DFT results

- ordered AgI0.5Br0.5 [P4/mmm]: vdW-DF2 volume per atom 30.5 A^3/atom
- thorium oxyselenide (ThOSe) [P4/nmm]: r2SCAN a 4.039 Å, lattice constant c 7.069 Å, crystal density 9.419 g cm⁻³, mean NN distance 2.647 Å, shortest interatomic distance d_min 2.416 Å; vs measured: a = 4.018, c = 7.02 Å (100 K, diffraction), density 9.61 g/cm³ (PbFCl type, directly measured density)
- magnesium metasilicate (MgSiO3) [C2/m], (001) surface plane, slab thickness = 5.6 Å: SevenNet-0+D3(BJ) (machine-learned potential) surface energy 1.49 J/m2
- CuAu-type NiPt, (110) surface plane, slab thickness = 3.8 Å: PET-OMat-S (machine-learned potential) surface energy 2.09 J/m2